First-principles data

ScRhAu2 (space group #123); r2SCAN; unit cell dimension a: 3.956 Å; c: 4.225 Å; D_calc: 13.60 g/cm³; average nearest-neighbor distance: 2.798 Å; smallest first-neighbour distance of gold: 2.798 Å; longest Au–neighbour distance in the first coordination sphere: 2.894 Å
In3Al3Sb2As4 (space group #156), pressurized to 2 GPa; HSE06; unit cell dimension a: 4.240 Å; c: 20.73 Å; D_calc: 4.982 g/cm³; average nearest-neighbor distance: 2.544 Å; smallest first-neighbour distance of aluminum: 2.429 Å; longest Al–neighbour distance in the first coordination sphere: 2.635 Å
SrH2PbO2BrCl (space group #8); r2SCAN; unit cell dimension a: 11.44 Å; lattice parameter b: 4.024 Å; c: 7.326 Å; D_calc: 4.915 g/cm³; average nearest-neighbor distance: 1.779 Å; conventional unit-cell parameter β: 117.2 °
CoNiCu (space group #99); r2SCAN; unit cell dimension a: 2.450 Å; c: 10.93 Å; D_calc: 9.166 g/cm³; average nearest-neighbor distance: 2.450 Å
lithium hydrogen selenide (space group #9), uniaxially strained by -0.8% along [001]; HSE06; unit cell dimension a: 5.879 Å; lattice parameter b: 5.883 Å; c: 6.345 Å; D_calc: 2.635 g/cm³; average nearest-neighbor distance: 1.846 Å; smallest first-neighbour distance of hydrogen: 1.467 Å
CaMgIn2 (space group #225); r2SCAN; unit cell dimension a: 7.391 Å; D_calc: 4.837 g/cm³; average nearest-neighbor distance: 3.200 Å
α-NaFeO2-type SrHfN2 (space group R-3m), +1% biaxial strain in the (0001) plane; r2SCAN; unit cell dimension a: 3.369 Å; c: 17.64 Å; D_calc: 8.450 g/cm³; average nearest-neighbor distance: 2.357 Å; smallest first-neighbour distance of strontium: 2.639 Å; longest Sr–neighbour distance in the first coordination sphere: 2.639 Å; vs experiment: unstrained SrHfN2 (R-3m): a = 3.345, c = 17.678 Å (powder X-ray diffraction)
nitrogen dioxide (space group #2); HSE06+D3 (remark: doubtful: two programs disagree under rVV10); unit cell dimension a: 4.054 Å; c: 5.216 Å